{"formula": "Li₃Sc(BO₃)₂", "sg": "P1, triclinic", "xc": "DFT-HSE06", "remark": "without LO-TO splitting", "highest-frequency Γ mode without LO–TO splitting [cm⁻¹]": 1285}
{"formula": "CsPbCl₂F", "sg": "Amm2, orthorhombic", "xc": "r²SCAN+rVV10", "remark": "without LO-TO splitting", "highest-frequency Γ mode without LO–TO splitting [cm⁻¹]": 245}
{"formula": "K₄Sr₂Sb₂O", "sg": "I4/mmm, tetragonal", "xc": "DFT-r2SCAN", "remark": "without LO-TO splitting", "highest-frequency Γ mode without LO–TO splitting [cm⁻¹]": 361}
{"formula": "defect chalcopyrite CdGa2S4", "sg": "I-4", "xc": "r²SCAN+rVV10", "remark": "without LO-TO splitting", "highest-frequency Γ mode without LO–TO splitting [cm⁻¹]": 370, "experiment": "highest zone-centre phonon 363 cm⁻¹ (single crystal, room-temperature Raman)"}
{"formula": "ordered AgBr₀.₅Cl₀.₅", "sg": "P4/mmm, tetragonal", "xc": "DFT-r2SCAN", "remark": "without LO-TO splitting", "highest-frequency Γ mode without LO–TO splitting [cm⁻¹]": 157}
{"formula": "Lu₂ZnS₄", "sg": "Pnma, orthorhombic", "xc": "DFT-r2SCAN", "remark": "without LO-TO splitting", "highest-frequency Γ mode without LO–TO splitting [cm⁻¹]": 375}
{"formula": "Zr₂MoO₄(PO₄)₂", "sg": "Pbcn, orthorhombic", "xc": "DFT-r2SCAN", "remark": "without LO-TO splitting", "highest-frequency Γ mode without LO–TO splitting [cm⁻¹]": 1190}
{"formula": "Cs₃V₅O₁₄", "sg": "P31m, trigonal", "xc": "DFT-r2SCAN", "remark": "without LO-TO splitting", "highest-frequency Γ mode without LO–TO splitting [cm⁻¹]": 1019}
{"formula": "CaPb₂F₆", "sg": "I4/mmm, tetragonal", "xc": "DFT-r2SCAN", "remark": "without LO-TO splitting", "highest-frequency Γ mode without LO–TO splitting [cm⁻¹]": 367}
{"formula": "CsSbF₆", "sg": "R3̄, rhombohedral", "xc": "r²SCAN+rVV10", "remark": "without LO-TO splitting", "highest-frequency Γ mode without LO–TO splitting [cm⁻¹]": 638}
{"formula": "Ba₃Ga₃SbSi₂O₁₄", "sg": "P321, trigonal", "xc": "DFT-r2SCAN", "remark": "without LO-TO splitting", "highest-frequency Γ mode without LO–TO splitting [cm⁻¹]": 997}
{"formula": "Cs4NaHf3H2F19", "sg": "P21/m", "xc": "DFT-r2SCAN", "remark": "without LO-TO splitting", "highest-frequency Γ mode without LO–TO splitting [cm⁻¹]": 2916}
{"formula": "CsLaCdTe3", "sg": "Cmcm", "xc": "r²SCAN+rVV10", "remark": "without LO-TO splitting", "highest-frequency Γ mode without LO–TO splitting [cm⁻¹]": 161}
{"formula": "Suzuki-type Li₆MgBr₈", "xc": "DFT-r2SCAN", "remark": "without LO-TO splitting", "highest-frequency Γ mode without LO–TO splitting [cm⁻¹]": 356}
{"formula": "NaSrN", "sg": "P4/nmm", "xc": "DFT-r2SCAN", "remark": "without LO-TO splitting", "highest-frequency Γ mode without LO–TO splitting [cm⁻¹]": 374}
{"formula": "NiSi3P4", "sg": "I-42m", "xc": "r²SCAN+rVV10", "remark": "without LO-TO splitting", "highest-frequency Γ mode without LO–TO splitting [cm⁻¹]": 510}
{"formula": "Sn₃(PO₄)F₃", "sg": "R3, rhombohedral", "xc": "DFT-r2SCAN", "remark": "without LO-TO splitting", "highest-frequency Γ mode without LO–TO splitting [cm⁻¹]": 1045, "experiment": "highest zone-centre phonon 1058 cm⁻¹ (powder, FTIR absorption in KBr)"}
{"formula": "Mg₂SiO₄", "sg": "P3̄m1, trigonal", "xc": "DFT-r2SCAN", "remark": "without LO-TO splitting", "highest-frequency Γ mode without LO–TO splitting [cm⁻¹]": 982, "experiment": "Mg2SiO4 (Fd-3m): highest zone-centre phonon 834 cm⁻¹ (Raman)"}
{"formula": "Na₂SO₃", "sg": "P3̄, trigonal", "xc": "DFT-r2SCAN", "remark": "without LO-TO splitting", "highest-frequency Γ mode without LO–TO splitting [cm⁻¹]": 979}
{"formula": "Rb₂NiF₆", "sg": "Fm3̄m, cubic", "xc": "DFT-r2SCAN", "remark": "without LO-TO splitting", "highest-frequency Γ mode without LO–TO splitting [cm⁻¹]": 646}
{"formula": "BaBe₂(PO₄)₂", "sg": "P2₁/c, monoclinic", "xc": "DFT-r2SCAN", "remark": "without LO-TO splitting", "highest-frequency Γ mode without LO–TO splitting [cm⁻¹]": 1196}
{"formula": "KNaTl₂Se₄", "sg": "I422, tetragonal", "xc": "r²SCAN+rVV10", "remark": "without LO-TO splitting", "highest-frequency Γ mode without LO–TO splitting [cm⁻¹]": 202}
{"formula": "BiTeCl", "sg": "Pnma, orthorhombic", "xc": "r²SCAN+rVV10", "remark": "without LO-TO splitting", "highest-frequency Γ mode without LO–TO splitting [cm⁻¹]": 180}
{"formula": "LiCaSb", "sg": "Pnma, orthorhombic", "xc": "DFT-r2SCAN", "remark": "without LO-TO splitting", "highest-frequency Γ mode without LO–TO splitting [cm⁻¹]": 361}